First-principles data

At the PET-OMat-S (machine-learned potential) level, Ag4Ti2S2Te3Se (P1, No. 1) shows a volume of 27.6 Å³ per atom. At the PBEsol level, NiAs-type IrSn (P = 1.5 GPa) shows a volume of 19.0 Å³ per atom. When IrSn (P63/mmc) at ambient pressure is measured, the volume is 19.05 Å³/atom (diffraction). According to r²SCAN-L, Mg3CdTe4 (P-43m, No. 215) has a volume of 33.8 Å³ per atom. According to HSE06, Pt4Au (I4/m, No. 87) (remark: doubtful: it relaxed to a cell whose proportions differ from the given one's by over 8%) has a volume of 15.6 Å³ per atom. According to HSE06, In3SbP2As2 (Amm2, No. 38) has a volume of 28.4 Å³ per atom. At the PET-MAD-S 1.6 (machine-learned potential) level, CaZrP (P4/nmm, No. 129) shows a volume of 21.9 Å³ per atom. According to vdW-DF2, ScIn3O6 (Pmn21, No. 31) has a volume of 12.9 Å³ per atom. At the HSE06 level, VPd7 (I4/mmm, No. 139) (+1% [110] uniaxial strain) shows a volume of 14.6 Å³ per atom. At the OFR2 level, Hf3TaO (Pm-3m) (+4.5% uniaxial strain along [110]) shows a volume of 17.4 Å³ per atom. According to BEEF-vdW, CaBi (P63/mmc, No. 194) has a volume of 36.4 Å³ per atom. At the rSCAN level, WTiCN (R3m, No. 160) (P = 7.5 GPa) shows a volume of 9.8 Å³ per atom. At the r2SCAN level, Mo2SiGe (Pmmm) shows a volume of 14.9 Å³ per atom. At the r2SCAN level, TaPd2 (Immm, No. 71) (under biaxial strain of +2.4% in the (001) plane) shows a volume of 16.0 Å³ per atom. Experiment gives unstrained TaPd2 (Immm) a volume of 15.36 Å³/atom (diffraction). At the rVV10 level, MoP (P-6m2, No. 187) (+0.8% [1-100] uniaxial strain) shows a volume of 15.0 Å³ per atom. As measured, unstrained MoP (P-6m2) has a volume of 14.35 Å³/atom (diffraction). According to PBEsol, TiNb2Al9 (P-3m1) has a volume of 15.5 Å³ per atom. According to HISS, MoNb2Si2 (P4/mbm, No. 127) has a volume of 15.0 Å³ per atom. According to PET-OMat-S (machine-learned potential), KAlPH (P63mc) has a volume of 20.7 Å³ per atom. According to HSEsol, NbIr2 (I4/mmm) has a volume of 15.2 Å³ per atom. At the HSEsol level, YZn2 (Imma, No. 74) shows a volume of 19.6 Å³ per atom. At the vdW-DF3-opt2 level, WGe (P4/nmm, No. 129) shows a volume of 15.3 Å³ per atom. At the SOGGA level, YCu2Zn3 (P6/mmm) shows a volume of 15.2 Å³ per atom. At the PBEsol level, Nb3Mo3CuAl (R3, No. 146) shows a volume of 15.6 Å³ per atom. At the r²SCAN+D3(BJ) level, CdI2-type ZrTe2 shows a volume of 30.8 Å³ per atom. At the MACE-MPA-0 (machine-learned potential) level, SrAg2Se2 (P-3m1) shows a volume of 25.4 Å³ per atom.